Simulation summary

## MgSc5Zn4 (space group P4/mmm)
DFT (r2SCAN) results
volume: 19.5 Å³ per atom

## tetragonal Zr₈Cu₂GaPd (space group No. 89)
WC results
remark: doubtful: it includes the strain energy of another functional's geometry
formation energy: -0.28 eV per atom

## (101)-oriented tetragonal Hf₅MnSb₂ surface (space group No. 140), 9.8 Å thick
SevenNet-l3i5 (machine-learned potential) results
surface energy: 1.15 J/m²

## (100)-oriented tetragonal MgHg₄Se₅ surface (space group No. 119), 6.5 Å thick
DFT (PBEsol) results
computed smallest direct gap: 0.674 eV

## Cs2HgF5 (space group P4/mmm), neutral F vacancy (5-fold site), 32-atom cell
HSE12s results
density of states within about 0.4 eV of the Fermi level: 0.346 states/eV per atom

## orthorhombic NbCoAl (space group No. 38), Al_Co⁰ (site 2 of 3), cell size N_atoms = 36
DFT (PBEsol) results
density of states within about 0.4 eV of the Fermi level: 0.870 states/eV per atom

## monoclinic Hf₂PtSe₄Te₂ (space group No. 8), two-dimensional structure, 1-layer slab
HSE06+D3 results
mean distance to the nearest neighbour: 2.606 Å
height between the outermost atoms: 3.464 Å
lattice constant a: 3.805 Å
lattice constant b: 19.09 Å

## (010)-oriented monoclinic MgBe₂Te₃ surface (space group No. 9), 6.3 Å thick
DFT (r2SCAN) results
ionization energy: 5.53 eV

## rhombohedral Ti₈C₅ (space group No. 166), Cl_C (site 2 of 3), 5% Cl-doped
DFT (PBEsol) results
density of states within about 0.4 eV of the Fermi level: 0.482 states/eV per atom

## WMo11 (space group Immm), neutral Mo vacancy (site 2 of 5), 24-atom cell
DFT (r2SCAN) results
mean outward shift of the defect site's first shell of neighbours: -0.019 Å
largest shift of a host atom: 0.028 Å

## hexagonal Sr₃CoC₃N₃ (space group No. 176)
hybrid DFT (HSE06) results
electron effective mass: 0.87 electron masses

## chalcopyrite CdGeP₂ (space group No. 122)
DFT (LDA) results
volume: 21.8 Å³ per atom
experimental value: volume 22.15 Å³/atom (diffraction)

## tetragonal TiNbCo₄Al₂ (space group No. 115), Zr_Ti, substituted fraction x = 1/4
hybrid DFT (HSE06) results
density of states within about 0.4 eV of the Fermi level: 0.549 states/eV per atom

## (100)-oriented tetragonal YNi₄Sb₂ surface (space group No. 136), 3.7 Å thick
DFT (r2SCAN) results
mean distance to the nearest neighbour: 2.436 Å
distance between the film's outermost nuclei: 3.351 Å
shortest distance between two atoms: 2.280 Å

## YAuAgIn, thin film exposing the (110) face, ~10 Å thick, outermost Ag replaced by Cu
DFT (PBEsol) results
mean distance to the nearest neighbour: 2.777 Å
height between the outermost atoms: 8.210 Å
distance from a replaced site to the nearest atom of the rest of the film: 2.635 Å

## AuAlS2 (space group C2/m)
DFT (r2SCAN) results
volume: 19.4 Å³ per atom